We ran r²SCAN on CsKTiMoN4 (space group No. 29) and found that its formation energy is -0.92 eV per atom.
We ran r²SCAN+rVV10 on NdO (space group No. 225) and found that its mass density is 8.46 g/cc and its DOS at the Fermi level is 0.38 per eV per atom.
We ran HSE on Cs3Rb6Tl3Re12Te29Se (space group No. 146) and found that its calculated E_gap is 1.80 eV.
We ran r²SCAN+rVV10 on DyInI3Br (space group P21/c) and found that its mass density is 5.02 g/cc and its formation energy with respect to competing phases is 32 meV atom⁻¹.
When TlPbCuSiO4 (space group No. 14) (temperature: 300) is calculated with Boltzmann equation in PET-MAD, on a structure that the potential relaxed and DFT didn't, the average lattice thermal conductivity at 300 K from the Boltzmann transport equation with a machine-learned potential is 0.55 W m⁻¹ K⁻¹, the lattice thermal conductivity along the most conductive direction at 300 K from the Boltzmann transport equation with a machine-learned potential is 0.65 W m⁻¹ K⁻¹, the smallest principal value of the MLIP-based BTE lattice thermal conductivity tensor at 300 K is 0.43 W m⁻¹ K⁻¹, the MLIP-based Boltzmann-transport lattice thermal conductivity anisotropy (highest/lowest direction) at 300 K is 1.51, the mean lattice contribution to the thermal conductivity at 300 K with all elements monoisotopic (Boltzmann equation, machine-learnt potential) is 0.55 W m⁻¹ K⁻¹ and the MLIP-predicted mean relative line width of the phonon modes at 300 K from the Peierls-Boltzmann equation is 5.96 %.
We ran r²SCAN+U on Ba4Ni3O9 (space group P321) (remark: the magnetic order is undecided) and found that its net spin moment is 0.12 Bohr magnetons per atom.
We ran HSE on Ag2In2SeS3 (space group No. 5) and found that its calculated smallest direct gap is 1.35 eV.
We ran r²SCAN on the (110) surface plane of Ru2SiS4 (space group No. 227) and found that its surface energy γ is 0.94 J/m^2.
When NdOCl (space group No. 129) is calculated with PBE0 (remark: 4f levels left out), the calculated E_gap is 6.88 eV. Experiment gives NdOCl (P4/nmm) a band gap of 4.57 eV (nanostructure).
We ran Boltzmann equation in the hybrid HSE06 on CrF2 (space group No. 136) (temperature: 300) (remark: without scattering by spins) and found that its HSE06-BTE ⟨κl⟩ at 300 K is 8.87 W m⁻¹ K⁻¹, its phonon thermal conductivity κph at 300 K in the direction of poorest heat conduction, calculated with HSE06 is 2.55 W m⁻¹ K⁻¹ and its HSE06 anisotropy ratio (max/min) of the lattice thermal conductivity at 300 K is 8.4.
We ran strained cells' levels (r²SCAN, without spin-orbit coupling) on Se2S (space group C2) (temperature: 600, bands: hse06, carriers: holes, doping: 19) and found that its valence-band deformation potential is 1.9 eV.
We ran r²SCAN on FeB-type ZrGe and found that its 300 K resistivity of 8-nm-wide square nanowires from r2SCAN, corrected for spin-orbit interaction where applicable is 71.5 uOhm cm, its Drude momentum relaxation time of electrons at 300 K in r2SCAN, with any spin-orbit coupling correction included is 32.4 fs, its ρph(77 K) from Ziman's formula (r2SCAN, with any SOC correction) is 3.65 uOhm cm, its unscreened plasma frequency (r2SCAN, spin-orbit corrected where applicable) is 2.37 eV, its (1/ρ)(dρ/dT) of the phonon-limited resistivity at 300 K in r2SCAN with any SOC correction is 0.370 % per K and its r2SCAN electrical resistivity anisotropy ratio (max/min, including any SOC correction) is 1.14.